Experiment gives KCuZrS3 (Cmcm) a band gap of 1.4 eV (powder, diffuse reflectance). We ran B3LYP on KCuZrS3 (space group Cmcm) and found that its calculated direct gap E_g,dir is 1.927 eV.
When rhombohedral SnGe₄Te₅ (space group R3m) is calculated with rSCAN, the calculated direct gap E_g,dir is 0.834 eV.
When Cs2AgYCl6 (space group Fm-3m) is calculated with r²SCAN, the calculated direct gap E_g,dir is 4.569 eV.
We ran HSE06@PBE on trigonal Ga₄TeSe₃ (space group P3m1) and found that its calculated direct gap E_g,dir is 0.847 eV.
In the lab, unstrained SrTiO3 (perovskite, I4/mcm) shows a band gap of 3.26 eV (single crystal, 3 K, optical absorption). When antiferrodistortive SrTiO₃ (biaxially strained by -2.4% in the (001) plane) is calculated with mBJ, the calculated direct gap E_g,dir is 3.037 eV.
We ran DFT-LDA on tetragonal In₆AlP₇ (space group I4̄m2) (biaxially strained by +4.5% in the (001) plane, cell otherwise fixed) and found that its calculated direct gap E_g,dir is 0.339 eV.
When hexagonal Rb₅LiSe₃ (space group P6̄2m) (pressurized to 2 GPa) is calculated with DFT-LDA, the calculated direct gap E_g,dir is 1.155 eV.
When unstrained ZnSe (F-43m) is measured, the band gap is 2.58 eV (298 K). We ran PBEsol+D3(BJ) on zinc blende ZnSe (space group F4̄3m) (biaxially strained by -1% in the (111) plane) and found that its calculated direct gap E_g,dir is 1.549 eV.
We ran GW (G0W0@PBE) on tetragonal HfTiO₄ (space group I4̄m2) and found that its calculated direct gap E_g,dir is 4.300 eV.
When trigonal ZrMo₂O₈ (space group P3̄m1) is calculated with r²SCAN, the calculated direct gap E_g,dir is 3.613 eV.
We ran HSE on trigonal In₃Ga₅N₈ (space group P3m1) and found that its calculated direct gap E_g,dir is 1.269 eV.
In the lab, SiO2 (P42/mnm) shows an optical gap of 8.75 eV (single crystal, 290 K, optical absorption threshold). When orthorhombic tridymite (SiO2) (space group C2221) is calculated with PBE0, the calculated direct gap E_g,dir is 8.096 eV.
As measured, BN (hexagonal (layered), P63/mmc) has a smallest direct gap of 6.42 eV (film, 300 K, photocurrent excitation spectroscopy). When h-BN (space group P6₃/mmc) (under uniaxial strain of -2.4% in the [112̄0] direction) is calculated with GW (G0W0@PBE), the calculated direct gap E_g,dir is 4.979 eV.
In the lab, Al0.5In0.5N (alloy, wurtzite, P63mc) shows an optical gap of 2.56 eV (film, sputtered on sapphire, degenerate n-type 10^20-10^21 cm-3, Burstein-Moss shifted). We ran HSE06@PBE on InAlN2 (space group P3m1) and found that its calculated direct gap E_g,dir is 1.618 eV.
We ran DFT-LDA on La2GaScO6 (space group P4/mmm) (at 5 GPa) and found that its calculated direct gap E_g,dir is 2.842 eV.
Measurements on Al2O3 (α, R-3c) find a band gap of 8.8 eV (direct). We ran GGA-PBE on rhombohedral Al₂O₃ (space group R3m) and found that its calculated direct gap E_g,dir is 3.976 eV.
We ran HSE06@PBE on rhombohedral Al₂SeS (space group R3m) and found that its calculated direct gap E_g,dir is 3.267 eV.
We ran r²SCAN on trigonal HgZnS₂ (space group P3m1) (biaxially strained by -1.2% in the (0001) plane) and found that its calculated direct gap E_g,dir is 0.900 eV.
We ran PBE0@PBE on CdHgZn2S4 (space group Cm) (-2.4% biaxial strain in the (010) plane) and found that its calculated direct gap E_g,dir is 2.616 eV.
We ran DFT-LDA on tetragonal Cd₂MgMoO₆ (space group I4/m) and found that its calculated direct gap E_g,dir is 1.719 eV.
We ran GGA-PBE on a two-dimensional structure of Ge₂SSe (uniaxial strain ε_xx = +4%, x ∥ shortest lattice vector) and found that its calculated direct gap E_g,dir is 1.073 eV.
When BeTe (F-43m) is measured, the smallest direct gap is 4.1 eV (zinc blende, 300 K, optical reflection). When BeTe (space group F-43m) is calculated with GGA-PBE, the calculated direct gap E_g,dir is 3.622 eV.
When trigonal In₂Ga₂As₃P (space group P3m1) is calculated with HSE, the calculated direct gap E_g,dir is 0.916 eV.
When unstrained Cs2SnCl6 (vacancy-ordered double perovskite, Fm-3m) is measured, the band gap is 3.9 eV. When vacancy-ordered double perovskite Cs2SnCl6 (space group Fm-3m) (+2% biaxial strain in the (001) plane, other dimensions held) is calculated with PBE0@PBE, the calculated direct gap E_g,dir is 4.755 eV.
We ran HSE06@PBE on trigonal Ga₇AlP₈ (space group P3m1) (biaxially strained by -2% in the (0001) plane) and found that its calculated direct gap E_g,dir is 2.615 eV.
Experimentally, GaAs (zincblende, F-43m) has a band gap of 1.42 eV (298 K). When wurtzite GaAs (space group P63mc) is calculated with HSE, the calculated direct gap E_g,dir is 0.937 eV.
When monoclinic LaScTa₂O₈ (space group Cm) is calculated with r²SCAN, the calculated direct gap E_g,dir is 4.265 eV.
When Sr2CdTeO6 (P21/c) is measured, the band gap is 3.8 eV (powder, diffuse reflectance). We ran HSE06@PBE on monoclinic Sr₂CdTeO₆ (space group C2/m) and found that its calculated direct gap E_g,dir is 3.377 eV.
When monoclinic Li₈SrCaB₄O₁₂ (space group P2/m) is calculated with HSE06@PBE, the calculated direct gap E_g,dir is 6.254 eV.
When tetragonal LiBeP (space group P4/nmm) is calculated with HSE06@PBE, the calculated direct gap E_g,dir is 2.283 eV.
In the lab, unstrained ZnO (P63mc) shows a band gap of 3.2 eV (bulk). When rock salt ZnO (biaxially strained by +1% in the (111) plane) is calculated with GW (G0W0@LDA), the calculated direct gap E_g,dir is 3.114 eV.
When monoclinic Al₄PAs₃ (space group Pc) is calculated with PBE0, the calculated direct gap E_g,dir is 2.812 eV.